DFT results

At the r2SCAN+U level, KCoO2 (space group P41212) shows a largest altermagnetic band splitting of 0.34 eV, an average altermagnetic spin splitting of 0.028 eV and an E(lowest non-altermagnetic order) − E(lowest altermagnetic order) of 51.6 meV per magnetic atom.

According to GGA-PBE, LiBe2(BO3)F2 (space group P1) has a mass per unit volume of 1.76 g/cm3, an E_compound − E_competing phases of 63 meV per atom and an atomisation energy per atom of 5.77 eV/atom.

At the r²SCAN level, RbMg4BiAs2 (space group P4/mmm) shows a mean atomic volume of 28.6 A^3/atom.

According to r2SCAN+U, Cu3MnO4 (space group P42/mmc) has a mass per unit volume of 5.66 g/cm3 and an E_compound − E_competing phases of 100 meV per atom.

At the HSE level, PbBr2 (space group Fm-3m) shows a calculated band-gap energy of 3.64 eV. In experiments on PbBr2 (Pnma), the band gap is 4.1 eV (8 K, two-photon excitation spectroscopy).

According to r2SCAN+rVV10, Li2CaAs2 (space group I4/mmm) has a mass per unit volume of 3.59 g/cm3, an E_compound − E_competing phases of 25 meV per atom, an atomisation energy per atom of 3.26 eV/atom and an electronic density of states at the Fermi level N(EF) of 0.10 per eV per atom.

According to r²SCAN, LaMgAl (space group Pnma) (no spin) has a mass per unit volume of 3.94 g/cm3, an atomisation energy per atom of 3.40 eV/atom and an electronic density of states at the Fermi level N(EF) of 0.424 per eV per atom.

According to r2SCAN+rVV10, LaThTe2Cl3 (space group Cmcm) has a mass per unit volume of 6.30 g/cm3 and an atomisation energy per atom of 5.02 eV/atom.

At the r2SCAN+rVV10 level, NaNi2F6 (space group P63/mcm) shows a mass per unit volume of 3.83 g/cm3 and an atomisation energy per atom of 4.13 eV/atom.

According to rev-vdW-DF2, Ti2SCl2 (space group P-3m1) (nonmagnetic calculation) has a mean atomic volume of 18.6 A^3/atom.

According to r2SCAN+rVV10, CaZnSiO4·H2O (space group Cc) has a ΔHf of -2.33 eV/atom.

At the r²SCAN level, Na2CoO3 (space group Cmc21) shows a largest site-resolved magnetic moment of 2.80 μ_B, a magnetization of 0.00 T and a ferromagnetic stabilization energy relative to the lowest competing magnetic order of -308 meV per magnetic atom.

At the r²SCAN level, Eu2Ga3Ge (space group P-6m2) shows a net magnetic moment μ of 0.00 μB per atom.

At the PET-MAD corrected by r2SCAN level, LiInSi2O6 pyroxene shows an average linear CTE (300–1200 K, MD with a DFT-corrected MLIP) of 9.1 10⁻⁶/K, a magnitude of the mean CLTE, 300 K to 1200 K of 9.1 10⁻⁶/K and an α_max − α_min among the a, b and c axes (300 K to 1200 K, MD, DFT-corrected potential) of 13.4 10⁻⁶/K.

At the r²SCAN level, CrSb3 (space group Im-3) shows a calculated band-gap energy of 0.00 eV.

At the r2SCAN+rVV10 level, KHgAs (space group P63/mmc) shows a net magnetic moment μ of 0.00 μB per atom.